Calculated properties

* Pb2GaCl7 (Pmn2_1): r²SCAN+rVV10 net moment 0.00 μB/atom
* K2Na2OCl2 (I4/mmm): r2SCAN density 2.15 g/cm³, energy above competing phases 44 meV/atom, cohesive energy 3.14 eV/atom
* Na5Li(O2)3 (P-62m): r2SCAN density 2.57 g/cm³, energy above competing phases 21 meV/atom, cohesive energy 3.23 eV/atom
* Li2Se (F-43m): r2SCAN volume 16.6 Å³/atom; vs experiment: Li2Se (Fm-3m): volume = 18.05 Å³/atom (diffraction)
* Ba3CaRu2O9 (P-3m1): r2SCAN volume 14.0 Å³/atom; vs experiment: Ba3CaRu2O9 (P63/mmc): volume = 14.60 Å³/atom (diffraction)
* Na2NbAsO6 (Imma): r2SCAN energy of formation -2.09 eV/atom
* Pb2ZnWO6 (Pmn2_1): HSE06 calculated least direct gap 3.76 eV
* ThPa2Hf2P5 (R3m): r2SCAN shear modulus 61 GPa, Young's modulus 160 GPa
* BaMgSi (I4_1md): r2SCAN energy of formation -0.32 eV/atom
* Zn2SnGeN4 (I-42m): r²SCAN with spin-orbit coupling spin splitting at the valence edge in r2SCAN 0.000 meV, Rashba coefficient of the valence edge in r2SCAN 0.05 eV Å, spin splitting at the conduction edge in r2SCAN 0.000 meV, Rashba coefficient of the conduction edge in r2SCAN 0.02 eV Å, valley splitting of the valence edge in r2SCAN 0.000 meV
* NiFe2VO6 (Pc): r2SCAN calculated band gap 0.52 eV
* Sr2PtZnAs2 (Pmmn): PBE energy of formation -0.92 eV/atom